First-principles data

Q: What does PBEsol give for CrPbS2 (#129) (remark: doubtful)?
A: The magnetocrystalline anisotropy (positive for an easy axis) is -0.006 meV/atom.

Q: What does PBEsol give for FePt3B4 (Pmm2)?
A: The density is 14.38 g/cm³, the mean distance to the nearest neighbour is 2.019 Å, the lattice constant a is 3.192 Å, the lattice constant b is 3.279 Å, the lattice constant c is 7.547 Å and the mean distance from the Pt site to its 7 nearest neighbours is 2.347 Å.

Task: estimate the r²SCAN result for Zn4Pd3CuBa2 (#21).
Answer: energy of formation -0.4 eV/atom

Task: estimate the sX-LDA result for C6H14F2N2O10Sn2 (#2) (at 3 GPa) (remark: doubtful).
Answer: mean electron mass 1.69 m_e

Task: estimate the rMS-RPBEl result for Fe4Pd3Pt (#139) (magnetic moments reversed on every other (001) plane).
Answer: net moment 0.0 μB/atom

Q: What does G0W0+BSE give for C8H10N2O6 (#1)?
A: The binding energy of the lowest direct exciton is 2.718 eV and the refractive index at 589 nm with excitons is 1.595.

Q: What does r²SCAN give for K3Ag2AuAs2 (C2/m) (-2.4% biaxial strain in the (001) plane)?
A: The hole mass (harmonic mean over directions) is 0.397 m_e, the energy relative to the unstrained cell is 5.103 meV/atom and the mean in-plane stress, positive in tension is -1.278 GPa.

Experimentally, unstrained SnPd3 (Pm-3m) has a volume of 15.71 Å³/atom (diffraction).
Q: What does vdW-DF-C09 give for L12 SnPd3 ((001) biaxial strain, ε = -2%)?
A: The volume is 16 Å³/atom.

Q: What does MGGAC give for SnMgH6 (#149)?
A: The mean electron mass is 0.30 m_e.

Task: estimate the r²SCAN result for ordered Ge1.5Si1.5C2 (#44) (under +2.25% shear between [010] and [100]).
Answer: density of states within about 0.2 eV of the Fermi level 0.115 states/eV per atom, energy relative to the unstrained cell 1.702 meV/atom and shear stress 1.901 GPa

When ZrCaO3 (Pnma) is measured, the formation enthalpy is -1765.2 kJ/mol (298 K).
Task: estimate the r²SCAN result for orthorhombic ZrCaO3.
Answer: energy of formation -3.6 eV/atom

Task: estimate the PET-MAD-S 1.6 (machine-learned potential) result for Zn3Mg2SSe4 (#160) ((10-10) biaxial strain, ε = -1.5%).
Answer: energy relative to the unstrained cell 3.316 meV/atom and mean in-plane stress, positive in tension -1.546 GPa

Task: estimate the AFQMC result for CdLiBN2 (#119).
Answer: cohesive energy 4.184 eV/atom

Task: estimate the LAK result for GaScYN3 (#44).
Answer: energy of formation -1.3 eV/atom

Q: What does LDA give for Ca2N2S (#15) (at 2 GPa)?
A: The theoretical band gap is 0.0 eV.

Q: What does HSE06 give for SrAgAs (I41md) (remark: without LO-TO splitting)?
A: The top optical phonon is 194 cm-1.

Task: estimate the PBEsol result for TlMg7 (#187).
Answer: density of states within about 0.2 eV of the Fermi level 0.408 states/eV per atom

Task: estimate the HSE06 result for SnCs2Cl2At2 (#139) (at 1 GPa).
Answer: theoretical band gap 2.0 eV

Task: estimate the optB88-vdW result for Sn2Hf3 (#127).
Answer: elastic constant C33 148.3 GPa, elastic constant C44 70.76 GPa, Poisson's ratio (Hill average) 0.280, longitudinal speed of sound in a polycrystal 4.011 km/s, transverse speed of sound in a polycrystal 2.219 km/s and elastic Debye temperature 260.0 K

Q: What does r²SCAN give for SnKScS4 (#74)?
A: The energy of formation is -1.2 eV/atom.

Q: What does r²SCAN give for Al4Ba (#139) ((001) biaxial strain, ε = -1.5%)?
A: The density of states within about 0.2 eV of the Fermi level is 0.234 states/eV per atom, the energy relative to the unstrained cell is 3.429 meV/atom and the mean in-plane stress, positive in tension is -1.617 GPa.

Task: estimate the TASK result for MnBi2S4 (C2/m) (spins alternating (001) planes).
Answer: largest spin moment on one atom 4.549 μB

Q: What does r2SCAN+SOC give for SnCuAu2Te4 (#121)?
A: The energy of formation is -0.1 eV/atom.

Task: estimate the HSE06 result for Sn3Cu2Ni2 (#38).
Answer: lowest optical phonon at the zone centre (negative if imaginary) 57.50 cm⁻¹

Q: What does PBEsol give for GaAl2Zn3Pt6 (#65) (remark: without LO-TO splitting)?
A: The top optical phonon is 329 cm-1.

Task: estimate the SevenNet-l3i5 (machine-learned potential) result for Hf6SiGe5 (#5) (remark: without LO-TO splitting).
Answer: top optical phonon 332 cm-1

Q: What does r²SCAN give for InO (Immm)?
A: The transverse speed of sound in a polycrystal is 2.111 km/s and the elastic Debye temperature is 269.0 K.

Task: estimate the SevenNet-0 (machine-learned potential) result for WV6Si (#200) (remark: without LO-TO splitting).
Answer: top optical phonon 252 cm-1

Q: What does mBJ give for Li8SnGeO8 (Amm2) (+3% shear strain between [010] and [001])?
A: The theoretical smallest direct gap is 5.187 eV.

Q: What does PBEsol give for MoLiNa2O3F3 (#146)?
A: The energy of formation is -2.5 eV/atom.

Task: estimate the LDA result for Ti3VSe3Te5 (P3m1).
Answer: net moment 0.1 μB/atom

Q: What does r²SCAN give for ZnMn3Ge2 (#191) (remark: doubtful)?
A: The energy of formation is 0.0 eV/atom.